DFT results

L10 FePt(110) [P4/mmm], 9.5 Å film
functional: DFT (PBEsol)
remark: doubtful: the k-mesh, or the interpolation on it, may be too coarse
density of states N(E) averaged over approximately E_F ± 0.2 eV: 0.855 states/eV per atom
spin polarization near E_F: -51.05 %

FeVS2Te2 [Cm]
functional: PBE+D3(BJ)
net magnetic moment μ: 0.1 μB per atom

Ga2In2AsSb3 [Cm]
functional: DFT (PBEsol)
highest zone-center phonon frequency of the computed cell: 229.4 1/cm

HfTiZr3N5 [Imm2]
functional: DFT (PBEsol)
cell volume per atom: 11 Å³/atom

ordered Si0.5Ge0.5(001) [C2/c], 9.6 Å film, hydrogen-capped
functional: r2SCAN+rVV10
E_vac − E_VBM: 4.5 eV

HfTi3Si2Ge2 [Fmmm]
functional: DFT (PBEsol)
density of states N(E) averaged over approximately E_F ± 0.4 eV: 0.614 states/eV per atom

MoWS2Se2, two-dimensional crystal
functional: DFT (PBE)
remark: doubtful
electron affinity: 4.2 eV

Mg2SnSiN4(100) [I-4], 4.7 Å film
functional: DFT (LDA)
remark: doubtful: it includes the strain energy of another functional's geometry
surface energy per unit area: 1.8 J m-2

hexagonal LaCl3(0001), 8.6 Å film
functional: hybrid DFT (HSE06)
calculated band-gap energy: 5.9 eV
expt.: bulk LaCl3 (P63/m): optical gap 6.53 eV (10 K, luminescence excitation spectrum)

InGaZnO4(11-20) [R3m], 8.2 Å film
functional: PBE0+D3(BJ)-ATM
E_vac − E_VBM: 7.3 eV

HfScSiGe [Pmn21]
functional: DFT (PBEsol)
cell volume per atom: 18 Å³/atom

TaNbO5 [Pm], neutral missing oxygen atom (next to 1 Nb and 2 Ta), 28-atom cell
functional: DFT (PBEsol)
average outward relaxation of the first-neighbor shell around the defect: -0.007 angstrom
maximum host-atom displacement: 0.167 angstrom

BaO2 [Immm], neutral missing oxygen atom, under -1.6% of biaxial strain in the (100) plane, 24-atom cell, O-rich
functional: SevenNet-0 (machine-learned potential)
remark: doubtful
defect formation energy: 0.7 eV

Ti3Co3Ge2Si [P-62m], arsenic atom occupying a germanium lattice site, 16.7% As
functional: DFT (PBE)
density of states N(E) averaged over approximately E_F ± 0.4 eV: 0.791 states/eV per atom
spin polarization near E_F: 3.47 %

CrFeB8 [P2/m]
functional: DFT (PBEsol)
calculated band-gap energy: 0.0 eV

ScAlN2 [Cm], Ti substituting for Sc (site 3 of 3), 1 in 6
functional: DFT (PBEsol)
total spin magnetic moment of the cell: 1 Bohr magnetons
maximum site-projected spin moment: 0.409 Bohr magnetons

NiZnAl4(100) [I422], 15.1 Å film
functional: DFT (PBEsol)
density of states N(E) averaged over approximately E_F ± 0.2 eV: 0.385 states/eV per atom

Fe2AsI, two-dimensional crystal
functional: HSE03
maximum site-projected spin moment: 3.195 Bohr magnetons

rutile ZnF2 [P42/mnm], (001) surface, 6.3 Å film
functional: SevenNet-0 (machine-learned potential)
surface energy per unit area: 0.6 J m-2

CsPbI2Cl [P4/mmm]
functional: PET-OMAD-S (machine-learned potential)
remark: doubtful: the cell and its end members may not have kept one structure
mixing enthalpy with respect to Pm-3m CsPbCl3 and Pm-3m CsPbI3: 4.528 meV/atom

ScBSe3(100) [I-4m2], 3.6 Å film
functional: DFT (LDA)
E_vac − E_VBM: 5.3 eV

Al6PN2As3 [P31m]
functional: DFT (LDA)
formation enthalpy: -0.7 eV/atom

PbPTe3 [R-3]
functional: rev-vdW-DF2
calculated minimum direct energy gap: 0.502 eV

Mn2AlB2 MAB phase, copper atom occupying a manganese lattice site, 1 in 10
functional: vdW-DF-cx
density of states N(E) averaged over approximately E_F ± 0.4 eV: 0.491 states/eV per atom
spin polarization near E_F: 13.81 %
total spin magnetic moment of the cell: 2.134 Bohr magnetons
maximum site-projected spin moment: 0.520 Bohr magnetons

half-Heusler YPtSb, neutral missing platinum atom, 24-atom cell
functional: DFT (PBEsol)
average outward relaxation of the first-neighbor shell around the defect: -0.066 angstrom
maximum host-atom displacement: 0.170 angstrom

Pd2HgCoO4(100) [C2/m], 11.8 Å film
functional: DFT (LDA)
work function: 4.5 eV

Zn2SeTe [P-4m2], As substituting for Te, 1 in 8
functional: DFT (LDA)
calculated maximum gap around the Fermi energy: 0.810 eV
calculated energy gap between occupied and unoccupied states: 0.000 eV
expt.: undoped ZnSe0.5Te0.5 (alloy, F-43m): band gap 2.12 eV

HgMgS2 [P3m1]
functional: DFT (LDA)
m_e*: 0.09 mₑ

IrRh2 [P-3m1], (11-20) surface, 4.1 Å film
functional: DFT (PBE)
avg. NN distance r_NN: 2.557 angstrom
geometric slab thickness excluding atomic radii: 2.523 angstrom
minimum distance between any two atoms: 2.474 angstrom

TiNbGe2Si2 [C2], (100) surface, 8.5 Å film
functional: DFT (PBE)
density of states N(E) averaged over approximately E_F ± 0.2 eV: 0.583 states/eV per atom

TiO2-II(010), 11.2 Å film
functional: hybrid DFT (HSE06)
calculated band-gap energy: 4.1 eV
expt.: TiO2 (Pbcn): optical gap 3.18 eV (nanostructure, roughly, taken as an indirect gap, at an unstated temperature, by EELS and diffuse reflectance, on a nanocrystalline powder)

ReSTe [I-4m2], neutral hydrogen interstitial, 24-atom cell, from the pure elements
functional: MS2
remark: doubtful: it includes the strain energy of another functional's geometry
defect formation energy: 1.4 eV